First-principles data

[PET-OMAD-S (machine-learned potential)] VSiC2 in P63mc, hexagonal: heat of formation = 0.08 eV per atom
[DFT-PBEsol] FeNi in R-3m, rhombohedral: volume per atom = 10.8 Å³/atom [lab value: FeNi (P4/mmm): volume 11.49 Å³/atom (diffraction)]
[DFT-r2SCAN] MgZnHgTe3 in Imm2, orthorhombic, (001) in-plane biaxial strain of -2%: electron effective mass = 0.10 m_0
[PBE+rVV10L] NbSi2 in Fm-3m: volume per atom = 18.4 Å³/atom [lab value: NbSi2 (P6222): volume 14.60 Å³/atom (diffraction)]
[DFT-PBEsol] MgLuIn3Al3 in P-4m2, tetragonal, lattice parameters set to MgLuIn3Ga3 values: average nearest-neighbor distance = 3.013 angstrom, average nearest-neighbor distance at the 12-coordinate Al site = 3.064 angstrom
[DFT (LDA)] TiVS2Te2 in P3m1: total magnetic moment per atom = 0.04 μB per atom
[PBE+U] cobaltous carbonate in R-3c, rhombohedral: highest spin moment of any atom = 2.766 μ_B
[r2SCAN+rVV10] KLaScTaO6 in P4mm, tetragonal: theoretical band gap E_g = 2.44 eV